{"formula": "ordered Cd₀.₂Hg₀.₂Zn₀.₆S", "sg": "R3m, rhombohedral", "xc": "TPSSh", "calculated electronic band gap [eV]": 1.7}
{"formula": "ordered Sc₀.₂₅Al₀.₇₅N", "sg": "Amm2, orthorhombic", "case": "-1.6% axial strain in the [010] direction", "xc": "DD-r2SCANH", "calculated electronic band gap [eV]": 4.7}
{"formula": "D019 Ni₃Sn", "case": "(10-10) biaxial strain, ε = +1.6%", "xc": "vdW-DF-cx", "calculated electronic band gap [eV]": 0.0, "observed": "unstrained Ni3Sn (P63/mmc): band gap = 0 eV (metallic, no gap)"}
{"formula": "MgCd5Ir4Ag2", "sg": "I4/mmm", "xc": "HSE", "calculated electronic band gap [eV]": 0.0}
{"formula": "cobalt monoboride (CoB)", "sg": "Pnma, orthorhombic", "xc": "LDA (VWN)", "calculated electronic band gap [eV]": 0.0, "observed": "band gap = 0 eV (a metal, no gap)"}
{"formula": "PbSnTi₆", "sg": "Amm2, orthorhombic", "xc": "HISS", "calculated electronic band gap [eV]": 0.0}
{"formula": "Al₃As₆Ga₂In", "sg": "P3m1, trigonal", "case": "(0001) biaxial strain, ε = +4.5%", "xc": "HSE", "calculated electronic band gap [eV]": 0.8}
{"formula": "AlSSi", "sg": "R-3m, rhombohedral", "case": "at 1 gigapascals", "xc": "r2SCAN+D3(BJ)", "calculated electronic band gap [eV]": 1.1}
{"formula": "AgLaPb", "sg": "P6₃mc, hexagonal", "xc": "rev-vdW-DF2", "calculated electronic band gap [eV]": 0.0}
{"formula": "Mg2Zn6S5Se3", "sg": "P3m1", "case": "on the lattice of Cd2Zn6S5Se3", "xc": "HSE", "calculated electronic band gap [eV]": 2.7}
{"formula": "Ag₃Mg", "sg": "I4/mmm, tetragonal", "xc": "r²SCAN", "calculated electronic band gap [eV]": 0.0}
{"formula": "MgLa2SnO6", "sg": "R-3", "case": "+1.6% uniaxial strain along [0001]", "xc": "HISS", "calculated electronic band gap [eV]": 7.2}
{"formula": "NaCaMgInBr6", "sg": "R3", "xc": "HSE", "calculated electronic band gap [eV]": 4.1}
{"formula": "Ga2AlPAs2", "sg": "I-4m2", "xc": "HSE", "calculated electronic band gap [eV]": 2.2}
{"formula": "Ag₃Ru", "sg": "P-6m2, hexagonal", "case": "keeping the RuRh₃ lattice", "xc": "HSE", "calculated electronic band gap [eV]": 0.0}
{"formula": "CdS₆Zn₅", "sg": "R3m, rhombohedral", "xc": "GGA-PBEsol", "calculated electronic band gap [eV]": 1.6}
{"formula": "ordered Sn₂.₅Ge₀.₅Si₂C", "sg": "Cm, monoclinic", "xc": "HSE", "calculated electronic band gap [eV]": 0.0}
{"formula": "ordered TlGaS₁.₅Te₀.₅", "sg": "P3m1, trigonal", "xc": "DFT-LDA", "calculated electronic band gap [eV]": 0.2}
{"formula": "Cu₃S₃SeV", "sg": "R3m, rhombohedral", "xc": "B3LYP", "calculated electronic band gap [eV]": 2.3}
{"formula": "RbLiBr2", "sg": "Immm", "case": "at 1.5 GPa", "xc": "r²SCAN", "calculated electronic band gap [eV]": 5.0}
{"formula": "ordered ZrTa₁.₅Nb₁.₅O₆", "sg": "P1, triclinic", "xc": "HSE", "calculated electronic band gap [eV]": 1.9}
{"formula": "CaBi2S4", "sg": "R-3m", "xc": "HSE", "calculated electronic band gap [eV]": 1.9}
{"formula": "ordered In₀.₇₅Ga₀.₂₅P₀.₇₅Sb₀.₂₅", "sg": "R3m, rhombohedral", "xc": "HSE", "calculated electronic band gap [eV]": 0.7}
{"formula": "NiCu3In2", "sg": "P-3m1", "xc": "SCAN+rVV10", "calculated electronic band gap [eV]": 0.0}
{"formula": "zirconium germanate (ZrGeO₄)", "sg": "Cmmm, orthorhombic", "case": "-0.75% axial strain in the [100] direction", "xc": "HSE", "calculated electronic band gap [eV]": 3.1}
{"formula": "ZrHfS3Te", "sg": "P3m1", "case": "+0.5% biaxial strain in the (0001) plane", "xc": "DFT-LDA", "calculated electronic band gap [eV]": 0.0}
{"formula": "In₂SSi", "sg": "I-42d, tetragonal", "xc": "DSH", "calculated electronic band gap [eV]": 1.3}
{"formula": "ordered In₀.₅Al₀.₅Sb", "sg": "R3m, rhombohedral", "case": "+1.6% axial strain in the [11-20] direction", "xc": "HSE", "calculated electronic band gap [eV]": 1.0}
{"formula": "Pb₃S₂Te", "sg": "P-3m1, trigonal", "xc": "GGA-PBEsol", "calculated electronic band gap [eV]": 0.4}
{"formula": "BeCl₃Cs", "sg": "C2/m, monoclinic", "xc": "AM05", "calculated electronic band gap [eV]": 5.8}
{"formula": "B1 zinc(II) oxide", "case": "(110) biaxial strain, ε = +1.5%", "xc": "WC", "calculated electronic band gap [eV]": 0.7, "observed": "unstrained ZnO (P63mc): band gap = 3.37 eV (powder, 10 K, photoluminescence)"}
{"formula": "GaInS₃", "sg": "Cmc2₁, orthorhombic", "xc": "HSE12+SOC", "calculated electronic band gap [eV]": 3.1, "observed": "GaInS3 (P61): band gap = 2.73 eV (imaging spectroscopic ellipsometry)"}